Computed values

1. ScFeH4 (P4/mmm): r²SCAN V/N 7.4 Å3/atom
2. Ba2Mn2O5 (I4/mmm), transition: Néel: r2SCAN+U fit to orders, mean field Néel temperature in the mean-field approximation from a fit to the energies of magnetic configurations 482 K
3. AuCo6Fe4Zr (P4/mmm, tetragonal): PBE maximum magnetic moment on an individual atom 2.86 μ_B, magnetic polarization J 1.48 T, magnitude of the spin polarisation P at the Fermi energy 19 %, energy gain of the FM state over the most stable alternative spin configuration 115 meV per magnetic atom
4. ZnEuPF (P4/nmm, tetragonal): r²SCAN B0 67 GPa
5. VCaGe (P4/nmm, tetragonal): a learned potential, which relaxed it where DFT didn't MLIP-relaxed volume 20.56 Å3/atom, formation energy E_f from a purely MLIP-based relaxation -0.403 eV/atom, energy above hull after MLIP-only relaxation 129 meV per atom
6. FeF4 (iron tetrafluoride) (P21/c, monoclinic): HSE06 HSE06 band gap reduction on ferromagnetic spin alignment 1.26 eV, HSE06 band gap in the ferromagnetic state 1.93 eV
7. Zn7Ni9B4 (Pm, monoclinic): r²SCAN calculated density 8.13 g cm⁻³, decomposition energy (negative if stable) 31 meV per atom, cohesion energy 4.08 eV/atom, Fermi-level density of states 0.36 per eV per atom
8. CdKP7 (P321, trigonal): r²SCAN net spin moment 0.00 μB per atom
9. MnRhO4 (Cmmm): r²SCAN E_form -1.45 eV/atom
10. Li3Ag2F10 (Cmm2): r²SCAN V/N 13.2 Å3/atom
11. Ti2Cl (P-3m1): rev-vdW-DF2 V/N 18.1 Å3/atom
12. U2MnO6 (P42/mnm, tetragonal): r2SCAN+U maximum magnetic moment on an individual atom 4.27 μ_B, magnetic polarization J 0.00 T, energy gain of the FM state over the most stable alternative spin configuration -1 meV per magnetic atom
13. KSbTe2 (R-3m): r²SCAN E_form -0.62 eV/atom
14. Li3Sr5Ag (I4mm): PBE net spin moment 0.00 μB per atom
15. RhLiGe (P4/nmm, tetragonal): r²SCAN calculated density 6.05 g cm⁻³, cohesion energy 4.24 eV/atom, Fermi-level density of states 0.20 per eV per atom
16. Sn3TlSrK3 (P-1, triclinic): r²SCAN net spin moment 0.00 μB per atom
17. CoMnThGe2 (I4/mmm, tetragonal): r²SCAN V/N 17.9 Å3/atom
18. Th2SeS2 (Pnma, orthorhombic), NM calculation: r2SCAN+rVV10 calculated density 8.32 g cm⁻³, cohesion energy 6.47 eV/atom, Fermi-level density of states 0.444 per eV per atom
19. Sn2SeS3 (Pm, monoclinic): r2SCAN+rVV10 (remark: the crystal is unstable) energy released on O2 uptake 4.61 eV per molecule
20. TcMg2O4 (Imm2, orthorhombic): PBE net spin moment 0.00 μB per atom
21. Be3SrO4 (P-62c, hexagonal): HSE06 V/N 10.1 Å3/atom [measured: volume = 10.21 Å³/atom (diffraction)]
22. TaO2I (Cmcm, orthorhombic): HSE06 V/N 20.5 Å3/atom
23. K4Ru2H7P4O18 (P21/c): r2SCAN+rVV10 (remark: the magnetic order is undecided) maximum magnetic moment on an individual atom 1.05 μ_B, magnetic polarization J 0.08 T
24. HgV2O6 (C2/m): HSE06 computed Eg 3.16 eV